Fe2NiSi6 (Immm) by DFT (r2SCAN) → volume 12.8 Å³/atom
silver titanate (P-1) by r2SCAN+U → volume 13.4 Å³/atom [lab value: Ag2TiO3 (C2/c): volume = 13.18 Å³/atom (diffraction)]
Tl3MoNF5 (P1) by r2SCAN+U → volume 19.0 Å³/atom
La4TiNb4O15 (R-3c) by DFT (r2SCAN) → volume 13.4 Å³/atom
ZnCrSe2 (P-4m2) by HSEsol → volume 22.9 Å³/atom
CaGd2ThAs4 (R-3m) by r2SCAN+rVV10 → volume 26.3 Å³/atom
In4SnS4 (Pa-3) by HSEsol → volume 26.3 Å³/atom
ZrSnO4 (Pmn21) by DFT (r2SCAN) → volume 12.5 Å³/atom
B4 magnesium oxide by DFT (r2SCAN) → volume 11.8 Å³/atom [lab value: MgO (Fm-3m): volume = 9.34 Å³/atom (diffraction)]
La3PrSn4O14 (R-3m) by DFT (r2SCAN) → volume 14.0 Å³/atom
Sr3NdGe4O12 (Ia-3) by r2SCAN+rVV10 → volume 13.7 Å³/atom
Na2Mg2Al(PO4)3 (Ibca) by DFT (r2SCAN) → volume 9.8 Å³/atom